Calculated properties

crystal, space group, system, measured, method, result
corundum-type dimanganese trioxide, -, -, "a = 5.04, c = 14.12 Å (corundum); Mn2O3 (Ia-3): density 4.81 g/cm³ (given as specific gravity)", PBE, cell parameter a 4.999 Å; c lattice constant 13.99 Å; crystallographic density Dx 5.195 g/cc; mean nearest-neighbour (NN) spacing 1.978 Å
W2Mo5N7, P-6m2, -, -, r2SCAN, cell parameter a 2.865 Å; c lattice constant 20.03 Å; crystallographic density Dx 11.03 g/cc; mean nearest-neighbour (NN) spacing 2.173 Å
CuFeLa4O8, "Cmmm, orthorhombic", -1.6% (010) biaxial strain, -, PBEsol, cell parameter a 5.526 Å; cell length b 12.66 Å; c lattice constant 5.527 Å; crystallographic density Dx 6.897 g/cc; mean nearest-neighbour (NN) spacing 2.149 Å; shortest Fe–neighbor distance in the first coordination shell 1.866 Å
CdZrTa2O8, Cm, -, -, PBE, cell parameter a 15.82 Å; cell length b 3.776 Å; c lattice constant 5.411 Å; crystallographic density Dx 7.127 g/cc; mean nearest-neighbour (NN) spacing 1.975 Å; β angle of the conventional unit cell 91.45 degrees
CrAu4, I4/m, -, -, PBE, cell parameter a 6.525 Å; c lattice constant 4.085 Å; crystallographic density Dx 16.04 g/cc; mean nearest-neighbour (NN) spacing 2.878 Å; shortest Cr–neighbor distance in the first coordination shell 2.892 Å; longest Cr–neighbour distance in the first coordination sphere 2.915 Å
Li2TaNbO6, C2, -1.5% biaxial strain in the (001) plane, -, PBE, cell parameter a 5.022 Å; cell length b 9.577 Å; c lattice constant 5.133 Å; crystallographic density Dx 5.275 g/cc; mean nearest-neighbour (NN) spacing 1.988 Å; shortest Nb–neighbor distance in the first coordination shell 1.957 Å
wurtzite cadmium(II) selenide, -, under uniaxial strain of +3% in the [11-20] direction, "unstrained CdSe (P63mc): density 5.74 g/cm³ (300 K); unstrained CdSe (wurtzite, P63mc): a = 4.3, c = 7.01 Å (300 K)", LDA, cell parameter a 4.243 Å; c lattice constant 6.910 Å; crystallographic density Dx 5.773 g/cc; mean nearest-neighbour (NN) spacing 2.609 Å; shortest Se–neighbor distance in the first coordination shell 2.609 Å; longest Se–neighbour distance in the first coordination sphere 2.621 Å
WMo3Te8, Pmm2, -1% biaxial strain in the (010) plane, -, rVV10, cell parameter a 3.562 Å; cell length b 14.31 Å; c lattice constant 6.172 Å; crystallographic density Dx 7.877 g/cc; mean nearest-neighbour (NN) spacing 2.759 Å; shortest Mo–neighbor distance in the first coordination shell 2.758 Å
zinc blende boron monophosphide, "F-43m, cubic", -4.5% (111) biaxial strain, "unstrained BP (sphalerite, F-43m): a = 4.538 Å (298 K, low-temperature form), density 2.97 g/cm³ (theoretical (X-ray) density)", PBEsol, cell parameter a 4.403 Å; crystallographic density Dx 3.259 g/cc; mean nearest-neighbour (NN) spacing 1.893 Å; shortest B–neighbor distance in the first coordination shell 1.893 Å; longest B–neighbour distance in the first coordination sphere 1.947 Å; relative change in the (111) interplanar spacing 1.050 %
InSc3N4, "C2/m, monoclinic", under uniaxial strain of +1.5% in the [001] direction, -, PBE, cell parameter a 14.09 Å; cell length b 3.229 Å; c lattice constant 10.81 Å; crystallographic density Dx 5.297 g/cc; mean nearest-neighbour (NN) spacing 2.246 Å; shortest N–neighbor distance in the first coordination shell 2.200 Å
SnCdTl2Te4, "I-42m, tetragonal", under uniaxial strain of +1.5% in the [110] direction, unstrained SnCdTl2Te4 (I-42m): a = 8.425 Å, PBE, cell parameter a 8.737 Å; c lattice constant 7.293 Å; crystallographic density Dx 6.863 g/cc; mean nearest-neighbour (NN) spacing 3.034 Å; shortest Tl–neighbor distance in the first coordination shell 3.646 Å; longest Tl–neighbour distance in the first coordination sphere 3.759 Å
CuLaS2, "P2_1/c, monoclinic", under an applied pressure of 4 GPa, "CuLaS2 (monoclinic, P21/c) at ambient pressure: density 5.3 g/cm³ (single crystal, X-ray density); CuLaS2 (P21/c): a = 6.619, b = 7.31, c = 6.926 Å (diffraction, on the paper's own axes)", PBEsol, cell parameter a 6.330 Å; cell length b 7.163 Å; c lattice constant 6.726 Å; crystallographic density Dx 5.859 g/cc; mean nearest-neighbour (NN) spacing 2.416 Å; shortest S–neighbor distance in the first coordination shell 2.268 Å
AlIn5N4P2, "Cm, monoclinic", under uniaxial strain of +2.4% in the [100] direction, -, PBE, cell parameter a 14.13 Å; cell length b 3.649 Å; c lattice constant 8.787 Å; crystallographic density Dx 5.493 g/cc; mean nearest-neighbour (NN) spacing 2.177 Å; shortest Al–neighbor distance in the first coordination shell 1.894 Å
PtMg, "P2_13, cubic", -, a = 4.863 Å (FeSi type (B20)), r2SCAN, cell parameter a 5.039 Å; crystallographic density Dx 11.39 g/cc; mean nearest-neighbour (NN) spacing 2.644 Å
Pt2SbAs, P-6m2, -2% biaxial strain in the (0001) plane, -, PBEsol, cell parameter a 3.953 Å; c lattice constant 5.560 Å; crystallographic density Dx 12.95 g/cc; mean nearest-neighbour (NN) spacing 2.662 Å; shortest As–neighbor distance in the first coordination shell 2.652 Å; longest As–neighbour distance in the first coordination sphere 2.652 Å
Zn3HgS4, "Pm, monoclinic", +1% (010) biaxial strain, -, r2SCAN, cell parameter a 6.473 Å; cell length b 3.841 Å; c lattice constant 6.845 Å; crystallographic density Dx 5.123 g/cc; mean nearest-neighbour (NN) spacing 2.366 Å; shortest Zn–neighbor distance in the first coordination shell 2.311 Å
GaInHgSe4, "Aem2, orthorhombic", under an applied pressure of 1 GPa, -, PBEsol, cell parameter a 8.002 Å; cell length b 7.918 Å; c lattice constant 11.40 Å; crystallographic density Dx 6.446 g/cc; mean nearest-neighbour (NN) spacing 2.486 Å; shortest Se–neighbor distance in the first coordination shell 2.396 Å
Al2YLaO6, "P4/mmm, tetragonal", under an applied pressure of 5 GPa, -, PBE, cell parameter a 3.740 Å; c lattice constant 7.476 Å; crystallographic density Dx 5.999 g/cc; mean nearest-neighbour (NN) spacing 2.013 Å; shortest La–neighbor distance in the first coordination shell 2.645 Å; longest La–neighbour distance in the first coordination sphere 2.683 Å
In2TaScAs2, "F222, orthorhombic", +1.5% (001) biaxial strain, -, PBEsol, cell parameter a 5.399 Å; cell length b 9.255 Å; c lattice constant 9.269 Å; crystallographic density Dx 8.682 g/cc; mean nearest-neighbour (NN) spacing 2.789 Å; shortest As–neighbor distance in the first coordination shell 2.790 Å
sodium niobium oxide (NaNbO3), "Amm2, orthorhombic", -, "NaNbO3 (lueshite, Pbcm): density 4.44 g/cm³", PBEsol, cell parameter a 3.910 Å; cell length b 5.594 Å; c lattice constant 5.652 Å; crystallographic density Dx 4.403 g/cc; mean nearest-neighbour (NN) spacing 2.011 Å; shortest Nb–neighbor distance in the first coordination shell 1.873 Å
SnSi7C4Ge4, "P3m1, trigonal", -1.6% (0001) biaxial strain, -, PBEsol, cell parameter a 3.473 Å; c lattice constant 23.96 Å; crystallographic density Dx 4.339 g/cc; mean nearest-neighbour (NN) spacing 2.062 Å; shortest Ge–neighbor distance in the first coordination shell 2.274 Å; longest Ge–neighbour distance in the first coordination sphere 2.388 Å
SnGeSb4Se8, "Cm, monoclinic", -, -, PBE, cell parameter a 13.01 Å; cell length b 5.784 Å; c lattice constant 11.84 Å; crystallographic density Dx 5.313 g/cc; mean nearest-neighbour (NN) spacing 2.663 Å; β angle of the conventional unit cell 113.2 degrees
Hf2ZrNbN4, P2/m, +2.4% biaxial strain in the (001) plane, -, PBE, cell parameter a 5.662 Å; cell length b 3.268 Å; c lattice constant 5.475 Å; crystallographic density Dx 10.43 g/cc; mean nearest-neighbour (NN) spacing 2.266 Å; shortest Hf–neighbor distance in the first coordination shell 2.248 Å
Si5Ge3Sn2, "R3m, rhombohedral", under uniaxial strain of -1.2% in the [0001] direction, -, r2SCAN, cell parameter a 4.066 Å; c lattice constant 49.17 Å; crystallographic density Dx 4.216 g/cc; mean nearest-neighbour (NN) spacing 2.426 Å; shortest Si–neighbor distance in the first coordination shell 2.340 Å; longest Si–neighbour distance in the first coordination sphere 2.568 Å